As measured, ZnV2O6 (C2) at ambient pressure has a density of 4350 kg/m³. As measured, ZnV2O6 (C2/m) has a = 9.245, b = 3.528, c = 6.573 Å (powder XRD, on the paper's own axes). r²SCAN gives brannerite-type ZnV₂O₆ (8 GPa) a lattice constant a of 9.086 Å, a lattice constant b of 3.475 Å, a lattice constant c of 6.380 Å, a density of 4.737 g/cm³, a mean distance to the nearest neighbour of 1.738 Å and a shortest distance from O to its first shell of neighbours of 1.668 Å.